Relaxed structures from a DFT study of ZnO (P63mc) with Ti on 6.25% of the Zn sites (2.6×10²¹ cm⁻³); periodic array of neutral dopants, at the undoped r2SCAN lattice

They can include metastable forms, forms that only their symmetry keeps from distorting, and reference structures, such as a clean host or a free molecule. Many lattices were held, and may come from another functional.

A doped cell (16 O, 1 Ti and 15 Zn atoms, net moment 1 μB), relaxed in r2SCAN on the undoped crystal's lattice:
32
Lattice="6.471 0 0 3.2355 5.604 0 0 0 10.4233" pbc="T T T"
Zn 3.199 1.839 0.036
Zn 6.447 1.882 0.008
Zn 4.86 4.716 0.036
O 8.125 4.649 1.859
O 3.25 1.852 1.986
O 6.469 1.869 1.962
O 4.874 4.666 1.986
Zn 1.615 0.936 2.621
Zn 4.87 0.915 2.623
Zn 3.271 3.716 2.633
Zn 6.495 3.731 2.623
O 1.615 0.936 4.584
O 4.855 0.913 4.586
O 3.232 3.738 4.59
O 6.491 3.745 4.586
Zn 3.235 1.86 5.189
Zn 6.471 1.868 5.19
Zn 4.86 4.674 5.189
Zn 8.099 4.664 5.253
O 3.221 1.869 7.181
O 6.463 1.873 7.179
O 4.846 4.682 7.181
O 8.094 4.667 7.265
Zn 4.843 0.963 7.748
Zn 6.441 3.73 7.748
Zn 1.604 0.942 7.794
Zn 3.264 3.719 7.761
O 4.815 0.922 9.779
O 1.583 0.954 9.783
O 3.254 3.725 9.819
O 6.462 3.775 9.779
Ti 8.124 4.65 10.31

A doped cell (TiZn15O16, net moment 1.1 μB), relaxed in r2SCAN on the undoped crystal's lattice:
{"group": "P3m1", "cell": {"a": 6.471, "c": 10.423}, "sites": [["O", "1b", "1/3", "2/3", 0.4401], ["O", "1b", "1/3", "2/3", 0.9392], ["O", "1c", "2/3", "1/3", 0.1812], ["O", "1c", "2/3", "1/3", 0.6951], ["O", "3d", 0.1664, 0.3328, 0.1897], ["O", "3d", 0.167, 0.334, 0.6898], ["O", "3d", 0.335, 0.1675, 0.9396], ["O", "3d", 0.3353, 0.1676, 0.4407], ["Ti", "1c", "2/3", "1/3", 0.9941], ["Zn", "1b", "1/3", "2/3", 0.2517], ["Zn", "1b", "1/3", "2/3", 0.7485], ["Zn", "1c", "2/3", "1/3", 0.503], ["Zn", "3d", 0.1671, 0.3342, 0.4991], ["Zn", "3d", 0.1682, 0.3365, 0.0021], ["Zn", "3d", 0.3293, 0.1646, 0.7445], ["Zn", "3d", 0.331, 0.1655, 0.2529]]}
